Within HSE06, cubic Hf3Ni3Sb4 (No. 220) is found to have a theoretical least direct gap of 0.99 eV and a theoretical band gap with spin-orbit coupling of 0.71 eV.
Within r²SCAN, the orthorhombic Hf3WC4(2 0 1) surface (No. 65) is found to have a surface energy of 1.63 J/m2.
Within r²SCAN, monoclinic ordered In0.5Ga1.5O3 (No. 8) is found to have a bulk modulus of 164 GPa.
triclinic SrSc7In7TiF48 (No. 1) was studied in r2SCAN0, where its net magnetic moment equals 0.00 μB/atom.
orthorhombic Tl2TiO5 (No. 62) (gap: HSE06, wavelength: 589, thickness: 500) was studied in r2SCAN with independent particles and HSE06's gap, at long wavelengths, where its long-wave refractive index by independent particles equals 2.38 and its long-wave birefringence by independent particles equals 0.054.
Ti2Ir3Al (C2/m) was studied in r²SCAN, where its energy above competing phases equals 25 meV/atom and its states at Fermi level equals 0.37 per eV per atom.
Within r²SCAN, V4CoNi3Cu4 (Pm) is found to have a density of 8.31 g/cm³, an energy above competing phases of 50 meV/atom, a cohesive energy of 4.49 eV/atom and a states at Fermi level of 0.69 per eV per atom.
Within r²SCAN, rhombohedral Os3Te2Se6 (No. 148) is found to have a bulk modulus of 93 GPa.
Within r²SCAN, hexagonal BaRu2Ga9 (No. 191) is found to have a shear modulus of 39 GPa and a Young's modulus of 101 GPa.
Within r2SCAN+rVV10, triclinic HgAsO3I (No. 2) is found to have a net magnetic moment of 0.00 μB/atom.
Within r²SCAN, the rhombohedral C51S(01-12) surface (No. 146) (remark: may be polar) is found to have a surface energy of 3.52 J/m2.
Within HSE06, CaYScHfO6 (Pc) is found to have a theoretical band gap of 6.35 eV.
Within r2SCAN+U, triclinic LiCa7Fe8Te8O48 (No. 1) is found to have a shear modulus of 46 GPa and a Young's modulus of 118 GPa.
Within r²SCAN, monoclinic Gd2Mn2O7 (No. 4) is found to have a density of 7.23 g/cm³, an energy above competing phases of 23 meV/atom and a cohesive energy of 5.97 eV/atom.
orthorhombic CsYZnTe3 (No. 63) was studied in r²SCAN, where its electronic permittivity by r2SCAN equals 6.07.
Within r2SCAN+rVV10, Sb2TeS2 (R3m) is found to have a volume of 26.9 Å³/atom.
Within r2SCAN+rVV10, rhombohedral NaLuP2S6 (No. 146) (no spin) is found to have a volume of 22.8 Å³/atom. In experiments on NaLuP2S6 (P-1), the volume is 21.83 Å³/atom (298 K, diffraction).
The point defect V_Co^0 in tetragonal Ta2Fe3Co4Pd9 (No. 123) (Co-rich) was studied in r²SCAN, where its formation energy equals 2.02 eV.
rhombohedral Y12Hf15N28 (No. 166) was studied in PBEsol, where its formation energy equals -1.89 eV/atom.
trigonal ordered Zr0.5Ti1.5C (No. 164) was studied in r²SCAN, where its shear modulus equals 52 GPa and its Young's modulus equals 138 GPa.
Within r²SCAN, hexagonal Au2Zr6Ti3N8 (No. 194) is found to have a density of 8.36 g/cm³, an energy above competing phases of 138 meV/atom, a cohesive energy of 6.52 eV/atom and a states at Fermi level of 0.23 per eV per atom.
Within HSE06, orthorhombic TiGe2O6 (No. 60) is found to have a theoretical band gap of 4.22 eV.
hexagonal Si4O7Te (No. 190) was studied in r²SCAN, where its density equals 2.39 g/cm³, its energy above competing phases equals 55 meV/atom and its cohesive energy equals 6.00 eV/atom.
orthorhombic ScSnS2Br (No. 62) was studied in derived from HSE06, and from the study of doping limits (r2SCAN+rVV10, against HSE06's band edges), where its span between the two doping limits equals 0.51 eV.